First-principles data

Compound  Space group  Case  Theory  Result  experiment
Fe5O8  C2/m  -  DFT-r2SCAN  density 4.98 g/cm3; E_compound − E_competing phases 48 meV atom⁻¹; atomisation energy per atom 5.12 eV/atom  -
MnSnO4  P2/c  -  r2SCAN+U  E_compound − E_competing phases 42 meV atom⁻¹  -
cubic NiRh2O4  -  -  DFT-r2SCAN  density 7.11 g/cm3; E_compound − E_competing phases 45 meV atom⁻¹; atomisation energy per atom 4.77 eV/atom  -
CsInSe2  Immm  -  r2SCANh  total magnetic moment per atom 0.00 Bohr magnetons per atom  -
NaAs4O6Br  C2/m  -  DFT-HSE06  calculated bandgap energy 4.34 eV  -
LiVN2  P4/nmm  -  DFT-HSE06  total magnetic moment per atom 0.00 Bohr magnetons per atom  -
Sc3Mg  Pm-3m  -  DFT-PBE  ΔEf 0.04 eV/atom  -
Rb2LiCuCl6  Pnnm  -  r2SCAN+rVV10  energy cost of Cl2 loss 0.67 eV per molecule; mass loss as Cl2 in the first decomposition step 7.8 %  -
NaOH  Pbcm  -  DFT-HSE06  HSE06 bulk modulus 39 GPa; modulus of rigidity from HSE06 23 GPa; HSE06 Young's modulus 58 GPa  -
Mn2CuAl  P4/nmm  -  r2SCAN+rVV10  total magnetic moment per atom 0.17 Bohr magnetons per atom  -
GeC4F2  P2_1  -  r2SCAN+rVV10  density 2.74 g/cm3; E_compound − E_competing phases 50 meV atom⁻¹; atomisation energy per atom 6.14 eV/atom; N(EF) 0.00 per eV per atom  -
CuPdF6  C2  -  DFT-r2SCAN  density 5.15 g/cm3; E_compound − E_competing phases 8 meV atom⁻¹; atomisation energy per atom 3.26 eV/atom  -
Sb4Te3  R-3m  -  DFT-PBE  mean atomic volume 33.1 Å³ per atom  -
Mg3OsH6  Cm  -  DFT-HSE06  calculated minimum vertical gap between the valence and conduction bands 3.08 eV  -
Pd2Al2Si  P-3m1  (01-12) slab  DFT-r2SCAN  vacuum work function 4.84 eV  -
Al2CrVO6  R3  -  r2SCAN+U  density 4.54 g/cm3; E_compound − E_competing phases 30 meV atom⁻¹  -
TlAtF6  Cmme  -  G0W0 with spin-orbit coupling  calculated bandgap energy 4.69 eV  -
NaBeAsO4  Cc  -  DFT-r2SCAN  density 3.43 g/cm3; E_compound − E_competing phases 10 meV atom⁻¹; atomisation energy per atom 4.80 eV/atom  -
Rb3I2  R32  -  rev-vdW-DF2  density 2.83 g/cm3; N(EF) 0.184 per eV per atom  -
Li4Fe3F12  P1  -  r2SCAN+U  ΔEf -2.83 eV/atom  -
Hf4CoP  P4/nbm  -  DFT-r2SCAN  total magnetic moment per atom 0.00 Bohr magnetons per atom  -
CsAcSiS4  P2_12_12_1  -  HSEsol  ΔEf -1.69 eV/atom  -
Cs2HgTe2  I4/mmm  -  DFT-PBE  ΔEf -0.80 eV/atom  -
CsNaS  P4/nmm  -  DFT-PBE  mean atomic volume 31.1 Å³ per atom  volume = 30.43 Å³/atom (diffraction)
HfPt2ZnSb2  I-42d  -  DFT-r2SCAN  calculated bandgap energy 0.00 eV  -
LiTi2Cl6  P-1  transition: Curie  r2SCAN+U+rVV10 fit to orders  Curie-Weiss temperature from energy mapping 553 K  -
Ba2BiF  P4/nmm  -  r2SCAN+rVV10  total magnetic moment per atom 0.00 Bohr magnetons per atom  -
K2MnH6  Fm-3m  -  DFT-PBE  ΔEf -0.10 eV/atom  -
CsCdAuS2  Cmme  -  DFT-HSE06  calculated bandgap energy 3.12 eV  CsCdAuS2 (orthorhombic): band gap = 3.06 eV
SrNbS2  C2/c  -  DFT-r2SCAN  calculated minimum vertical gap between the valence and conduction bands 1.05 eV  -
Na4SI2  I4/mmm  -  HSEsol  calculated minimum vertical gap between the valence and conduction bands 3.49 eV; density 2.88 g/cm3  -
Rb2MgTe4  I-42d  -  DFT-HSE06  calculated minimum vertical gap between the valence and conduction bands 1.49 eV  -